MACE-MPA-0+D3(BJ) (machine-learned potential) predicts that M-YTaO4 [No. 15] has a volume of 12.4 Å³/atom. Experimentally, YTaO4 (P2/c) has a volume of 12.25 Å³/atom (diffraction).